Computed values

PBEsol predicts that Rh5Ta3 [#65] (biaxially strained by +1.6% in the (001) plane) has a calculated band gap E_g of 0.00 eV. LDA gives InLa2NSr [#123] a DOS within ~0.4 eV of E_F of 0.644 states/eV per atom. PBEsol gives chalcopyrite-type LiN2P (remark: without LO-TO splitting) a highest Γ-point phonon frequency of 1038 cm-1. r²SCAN+rVV10 gives Bi4Mg5Sr [#164] (remark: doubtful: it includes the strain energy of another functional's geometry) a formation energy per atom of -0.50 eV per atom. PBEsol gives La2LiO2S4Ta [#1] a harmonic mean of the directional hole effective masses of 0.739 m_e, a shear modulus (VRH average) of 25.97 GPa, an E_Hill of 68.81 GPa, a VRH Poisson's ratio of 0.325 and a polycrystalline longitudinal elastic wave velocity v_l of 4.327 km/s. PET-MAD-S 1.6 (machine-learned potential) gives MgSnF6 (magnesium hexafluorostannate) [#149] a shear modulus (VRH average) of 39.24 GPa, an E_Hill of 94.87 GPa, an elastic stiffness coefficient c11 of 87.61 GPa, an elastic stiffness coefficient c12 of 26.71 GPa, an elastic stiffness coefficient c13 of 37.19 GPa and an elastic stiffness coefficient c33 of 120.2 GPa. PET-MAD-S 1.6 (machine-learned potential) gives NaSbTe2 [#160] a formation energy per atom of -0.53 eV per atom. PET-MAD-S 1.6 (machine-learned potential) gives Bi2La4PSb [#10] a formation energy per atom of -1.44 eV per atom. r2SCAN predicts that BeH2 [I-42d] (-2.4% uniaxial strain along [100]) has an energy difference ΔE with respect to the unstrained lattice of 1.048 meV per atom and a tension-positive uniaxial stress of -1.432 GPa. PET-OMAD-S (machine-learned potential) gives ordered TaAs0.5P1.5 [#1] a mean atomic volume of 16.1 Å³ per atom. r²SCAN-L predicts that purple plague (gold dialuminide) (biaxially strained by -1.2% in the (001) plane) has a mean atomic volume of 18.0 Å³ per atom. In the lab, unstrained AuAl2 (Fm-3m) shows a volume of 18.00 Å³/atom (diffraction). PBEsol+D3(BJ) predicts that Cl6CsGeTl [#149] has a calculated smallest valence-to-conduction band gap at the same k-point of 1.756 eV.